Simulation summary

| Crystal | Space group | System | Method | Result | experiment |
|---|---|---|---|---|---|
| RuNi2AgAl4 | R-3m | Si substituting for Al (next to 1 Ag, 6 Al, 4 Ni and 3 Ru), 25% Si | PBE | lattice constant a 4.180 Å; mean distance from the doped site to its 14 nearest neighbours 2.730 Å; change in volume per atom -1.633 % | - |
| CuAu-type BiNa | - | - | PBEsol | lattice constant a 3.389 Å; lattice constant c 4.840 Å; density 6.929 g/cm³; mean distance to the nearest neighbour 3.389 Å; shortest distance between two atoms 3.389 Å | a = 3.46, c = 4.8 Å (powder), density 6.65 g/cm³ (X-ray) |